Calculated properties

Within rVV10, B2 IrSc (Pm-3m, #221) is found to have a magnetization M of 0.00 μ_B/atom.
C15 TaV2 (Fd-3m) was studied in vdW-DF-cx, where its magnetization M equals 0.00 μ_B/atom.
Within vdW-DF-cx, FeBr2 (P-3m1, #164) (remark: in its own antiferromagnetic order) is found to have a magnetization M of 0.00 μ_B/atom. In the lab, it shows a saturation moment per atom of 1.416 μB (in a saturating field, 4.2 K, magnetization above the metamagnetic transition at 3.15 T).
Within MS2, pyrite-type NiSe2 (remark: in its own antiferromagnetic order) is found to have a magnetization M of 0.00 μ_B/atom.
Eu3Sb4S9 (Pnma, #62) was studied in BLYP (remark: it relaxed far from the starting structure), where its magnetization M equals 1.28 μ_B/atom.
C15 HfV2 (Fd-3m) was studied in B3LYP (remark: in its own antiferromagnetic order), where its magnetization M equals 0.00 μ_B/atom.
Within rVV10, AlB2-type MnB2 (remark: in its own antiferromagnetic order) is found to have a magnetization M of 0.00 μ_B/atom. Experiment gives it a saturation moment per atom of 0.0833 μB (AlB2 type, bulk magnetic measurements).
Within B3LYP, CrF3 (R-3c, #167) (remark: in its own antiferromagnetic order) is found to have a magnetization M of 0.00 μ_B/atom.
Within r²SCAN+D4, L12 Pd3Y (Pm-3m, #221) is found to have a magnetization M of 0.00 μ_B/atom.
pyrite-type MnSe2 was studied in MS2 (remark: in its own antiferromagnetic order), where its magnetization M equals 0.00 μ_B/atom. Measurements on MnSe2 (P-3m1) find a saturation moment per atom of 1.3 μB (monolayer, film, approximate, MBE-grown on GaSe-seeded GaAs).
Within BLYP, hexagonal Laves phase Os2Y is found to have a magnetization M of 0.00 μ_B/atom.
Mn2Mo3O8 (P63mc) was studied in optB86b-vdW, where its magnetization M equals 0.00 μ_B/atom.
Within PBE+U, gaspéite (NiCO3) (remark: in its own antiferromagnetic order) is found to have a magnetization M of 0.00 μ_B/atom.
Sn3Y5 (P63/mcm, #193) was studied in optB86b-vdW, where its magnetization M equals 0.00 μ_B/atom.
Within SCAN, tetragonal V5Si3 (remark: in its own antiferromagnetic order) is found to have a magnetization M of 0.00 μ_B/atom.
Within revPBE, LaCoGe3 (I4mm) is found to have a magnetization M of 0.00 μ_B/atom.
L12 FePt3 (Pm-3m) was studied in B3LYP, where its magnetization M equals 1.30 μ_B/atom. When Fe0.25Pt0.75 (alloy, Fm-3m) is measured, the saturation moment per atom is 0.94 μB (4.2 K, magnetization).
marcasite-type FeSe2 (Pnnm, #58) was studied in r²SCAN0, where its magnetization M equals 0.00 μ_B/atom.
alpha-NiS (P63/mmc, #194) was studied in OFR2, where its magnetization M equals 0.00 μ_B/atom.
A15 V3Ge (Pm-3n, #223) was studied in optB86b-vdW, where its magnetization M equals 0.00 μ_B/atom.
Within rVV10, anti-NiAs-type CrH is found to have a magnetization M of 0.00 μ_B/atom.
Within PBE+U, W10O29 (P2/m) is found to have a magnetization M of 0.04 μ_B/atom.
Within rVV10, D022 Al3V is found to have a magnetization M of 0.00 μ_B/atom.
Th2S3 (Pnma, #62) was studied in r²SCAN, where its magnetization M equals 0.05 μ_B/atom.
Within r²SCAN0, Rh3Th7 (P63mc, #186) is found to have a magnetization M of 0.00 μ_B/atom.
Within HSE06+D3, L21 InTiPd2 is found to have a magnetization M of 0.17 μ_B/atom.
Within PBE+D3, fluorite-type LaH2 is found to have a magnetization M of 0.00 μ_B/atom.
CrBr3 (R-3, #148) was studied in r²SCAN-L (remark: in its own antiferromagnetic order), where its magnetization M equals 0.00 μ_B/atom. Experimentally, CrBr3 (R-3) has a saturation moment per atom of 0.75 μB (BiI3 type, saturation magnetization, easy axis c).
Within revTPSS, alpha-Co (P63/mmc, #194) is found to have a magnetization M of 1.62 μ_B/atom. As measured, it has a saturation moment per atom of 1.7 μB (bulk).
RhCeAs (Pnma, #62) was studied in GGA-PBEsol, where its magnetization M equals 0.00 μ_B/atom.
orthorhombic YFeO3 (Pnma) was studied in revTPSS (remark: in its own antiferromagnetic order), where its magnetization M equals 0.00 μ_B/atom.
Within r²SCAN+D4, CuCaP2O7 (P21/c, #14) (remark: in its own antiferromagnetic order) is found to have a magnetization M of 0.00 μ_B/atom.